Calculated properties

Compound & Symmetry & Case & observed & Functional & Remark & Result \\
\hline
PbSnSeTe & R3m, No. 160 & at 1 gigapascals & - & HSE06@PBE & doubtful: the gap is so narrow that the bands may be crossed or inverted & calculated electronic band gap 0.02 eV \\
Ba$_{2}$Hf$_{7}$S$_{16}$ & R$\bar{3}$, No. 148 & - & - & PBEsol & - & effective mass of electrons 1.67 m_0 \\
FeCoMn & P3m1, No. 156 & - & - & PET-OMat-S (machine-learned potential) & - & arithmetic mean of the Voigt and Reuss shear moduli 122.5 GPa; Young's modulus (Voigt–Reuss–Hill average) 302.4 GPa; elastic stiffness constant C$_{11}$ 395.3 GPa; elastic stiffness constant C$_{12}$ 105.9 GPa; elastic stiffness constant C$_{13}$ 57.66 GPa; elastic stiffness constant C$_{33}$ 472.7 GPa \\
KMoIn$_{2}$F$_{6}$ & Fm$\bar{3}$m, No. 225 & - & - & PBE & - & cell volume per atom 19.3 Å3/atom \\
ScSbSe2Te & P2/m & - & - & rev-vdW-DF2 & - & cell volume per atom 27.6 Å3/atom \\
Heusler LiAg$_{2}$Sn & Fm$\bar{3}$m, No. 225 & - & volume = 17.90 Å³/atom (293 K, diffraction) & PET-MAD-S 1.6 (machine-learned potential) & - & cell volume per atom 18.1 Å3/atom \\
PbMg$_{5}$S$_{3}$Se$_{3}$ & Cm, No. 8 & at 2 gigapascals & - & LDA & - & cell volume per atom 24.5 Å3/atom \\
PbSrTi$_{2}$O$_{6}$ & P4mm, No. 99 & - & - & WC & - & calculated direct gap E$_{g}$,dir 2.344 eV \\
WMo & Imma, No. 74 & - & - & r2SCAN & - & density of states within about 0.2 eV of the Fermi energy 0.480 states/eV per atom; average Fermi velocity 7.661 10⁵ m/s \\
YInGa$_{2}$O$_{6}$ & R3, No. 146 & +3% isotropic strain within the (10$\bar{1}$0) plane & - & TASK & - & calculated direct gap E$_{g}$,dir 3.485 eV \\
TiVO$_{4}$ & I$\bar{4}$m2, No. 119 & input structure: Imm2 & - & LDA & doubtful: it includes the strain energy of another functional's geometry & total-energy difference E − E_P$\bar{4}$21m 26.26 meV atom⁻¹ \\
TiSSe & P3m1, No. 156 & - & - & LDA & - & density of states within about 0.4 eV of the Fermi energy 0.448 states/eV per atom \\
Sc$_{3}$Ga$_{2}$N$_{5}$ & I4/mmm, No. 139 & - & - & optB86b-vdW & - & calculated electronic band gap 0.23 eV \\
Cd$_{2}$B$_{2}$O$_{5}$ & P$\bar{1}$, No. 2 & +0.5% isotropic strain within the (010) plane & - & PBE & - & effective mass of electrons 0.43 m_0 \\
ZnB4Ge & Pmmm & - & - & PBEsol & - & ρ 5.305 g/cm³; average nearest-neighbor distance 1.994 angstrom; lattice constant a 3.048 angstrom; b-axis lattice constant 3.530 angstrom; c-axis lattice parameter 5.273 angstrom; mean distance between the germanium site and the 12 closest atoms 2.497 angstrom \\
cinnabar-type HgTe & - & +2.25% (0001) biaxial strain, out-of-plane dimension fixed & unstrained HgTe (zincblende, F-43m): band gap = 0.0 eV (298 K, zero-gap, direct) & PBEsol & - & calculated electronic band gap 0.34 eV \\
In$_{5}$Sc$_{3}$N$_{8}$ & Cmm2, No. 35 & - & - & PET-MAD-S 1.6 (machine-learned potential) & without LO-TO splitting & highest-frequency Γ mode without LO–TO splitting 620 cm-1 \\
NbCo$_{3}$ & Pm$\bar{3}$m, No. 221 & with the lattice vectors of NbIr$_{3}$ & - & PBEsol & - & lowest optical-branch frequency at the BZ center (negative for an imaginary mode) 94.79 cm-1 \\
Ba$_{2}$TiSnSe$_{6}$ & P4/mmm, No. 123 & - & - & PBE & - & cell volume per atom 29.4 Å3/atom \\
hcp Lu & - & uniaxial [0001] strain of -2.25% & - & PET-OMAD-S (machine-learned potential) & without LO-TO splitting & highest-frequency Γ mode without LO–TO splitting 121 cm-1 \\
Cd2ZnCl6 & P-3m1 & +4.5% uniaxial strain along [11-20] & - & GLLB-SC & doubtful & m$_{h}$* (harmonic average over directions) 1.432 m_0 \\
Al$_{3}$GaP$_{4}$ & P$\bar{4}$3m, No. 215 & -0.8% isotropic strain within the (111) plane & - & PET-OMat-S (machine-learned potential) & - & cell volume per atom 20.6 Å3/atom \\
ZnMnTe$_{2}$ & Pmmm, No. 47 & +0.75% isotropic strain within the (010) plane & - & optB88-vdW & - & cell volume per atom 24.1 Å3/atom \\
CaGa$_{5}$ & F$\bar{4}$3m, No. 216 & - & - & PW91 & - & density of states at the Fermi level 0.593 states/eV per atom \\
YNi$_{2}$Si$_{2}$ & I4/mmm, No. 139 & - & - & BLYP & doubtful: it includes the strain energy of another functional's geometry & E$_{f}$ -0.69 eV/atom \\
KLiNb2O6 & R3 & - & - & PBE & - & cell volume per atom 15.6 Å3/atom \\
Al$_{3}$BiAs$_{2}$O$_{12}$ & C2, No. 5 & - & - & PBE & - & E$_{f}$ -1.82 eV/atom \\
CdCl$_{2}$ & R$\bar{3}$m, No. 166 & +3% isotropic strain within the (0001) plane & - & PBE+D3 & - & effective mass of electrons 0.37 m_0 \\
Ga$_{2}$AlNAs$_{2}$ & P3m1, No. 156 & -1.5% isotropic strain within the (0001) plane & - & PBEsol & - & density of states within about 0.2 eV of the Fermi energy 0.106 states/eV per atom \\
MoO3-II & P21/m & +1.6% uniaxial strain along [010] & unstrained MoO3 (Pnma): volume = 12.68 Å³/atom (diffraction) & r2SCAN+rVV10 & - & cell volume per atom 12.4 Å3/atom \\
GaAlN$_{2}$ & Cm, No. 8 & uniaxial [010] strain of -0.5% & - & HSE06@PBE & - & calculated direct gap E$_{g}$,dir 4.260 eV \\
half-Heusler LaPtBi & F$\bar{4}$3m, No. 216 & - & - & PET-OMat-S (machine-learned potential) & - & cell volume per atom 28.2 Å3/atom \\